{"formula": "ZnH2Se2O8", "sg": "P21/c", "case": "(010) surface, ending in O (out of 3 O) over Se, 2 O (out of 3 O), O and ZnH, from the bulk band edges", "xc": "DFT-r2SCAN", "ionisation energy [eV]": 10.00}
{"formula": "CdZn4S5", "sg": "P3m1", "case": "(10-10) surface, ending in Cd2Zn3S5 over Zn5S5, from the bulk band edges", "xc": "DFT-r2SCAN", "ionisation energy [eV]": 5.84}
{"formula": "HZO (HfZrO4)", "sg": "P2_1/c", "case": "(010) surface, top layer 2 O, then HfZr, from the bulk band edges", "xc": "DFT-r2SCAN", "ionisation energy [eV]": 7.85}
{"formula": "C8H10K2N2Zn", "sg": "C2/c", "case": "(100) surface, top layer a half-occupied layer of K, then H, from the bulk band edges", "xc": "r2SCAN+rVV10", "ionisation energy [eV]": 5.79}
{"formula": "RbGdSe2", "sg": "R-3m", "case": "(10-11) surface, top layer a half-occupied layer of Rb, then Se, from the bulk band edges", "xc": "r2SCAN+rVV10", "ionisation energy [eV]": 4.45}
{"formula": "Cu2CdSiSe2S2", "sg": "C2", "case": "(100) surface, top layer a half-occupied layer of Cu, then SeS, from the bulk band edges", "xc": "DFT-HSE06", "ionisation energy [eV]": 5.45}
{"formula": "HgCd3Se4", "sg": "P-43m", "case": "(110) surface, top layer Cd2Se2, then HgCdSe2, from the bulk band edges", "xc": "DFT-HSE06", "ionisation energy [eV]": 6.08}
{"formula": "SrBi2O6", "sg": "P6_3/mcm", "case": "(10-12) surface, top layer O, then O and Bi, from the bulk band edges", "xc": "DFT-r2SCAN", "ionisation energy [eV]": 7.50}
{"formula": "Ge3(PO4)F3", "sg": "R3", "case": "(11-20) surface, ending in F over Ge, from the bulk band edges", "xc": "DFT-HSE06", "ionisation energy [eV]": 8.02}
{"formula": "strontium stannate (SrSnO3)", "sg": "Imma", "case": "(101) surface, top layer O, then Sn2O2, from the bulk band edges", "xc": "DFT-HSE06", "ionisation energy [eV]": 6.66, "measured": "SrSnO3 (Pnma): ionisation energy = 7.923 eV (film, 11 nm, in situ UPS)"}
{"formula": "GaAl3As4", "sg": "P-43m", "case": "(100) surface, top layer Al (out of GaAl), then 2 As, from the bulk band edges", "xc": "DFT-HSE06", "ionisation energy [eV]": 5.62}
{"formula": "W2SeS3", "sg": "P-6m2", "case": "(0001) surface, top layer Se, then W, from the bulk band edges", "xc": "r2SCAN+rVV10", "ionisation energy [eV]": 5.18}
{"formula": "K2TiF5", "sg": "Pnma", "case": "(010) surface, top layer a half-occupied layer of K2F, then F, from the bulk band edges", "xc": "r2SCAN+U", "ionisation energy [eV]": 3.23}
{"formula": "cesium tetrabromozincate (Cs2ZnBr4)", "sg": "Pnma", "case": "(001) surface, top layer Cs, then 2 Br, from the bulk band edges", "xc": "r2SCAN+rVV10", "ionisation energy [eV]": 6.18}
{"formula": "InGeSe", "sg": "R-3m", "case": "(0001) surface, top layer Se, then In, from the bulk band edges", "xc": "DFT-HSE06", "ionisation energy [eV]": 5.40}
{"formula": "calcium gallate (CaGa2O4)", "sg": "Pna2_1", "case": "(110) surface, top layer a half-occupied layer of O, then 2 O and Ga, from the bulk band edges", "xc": "DFT-HSE06", "ionisation energy [eV]": 7.78}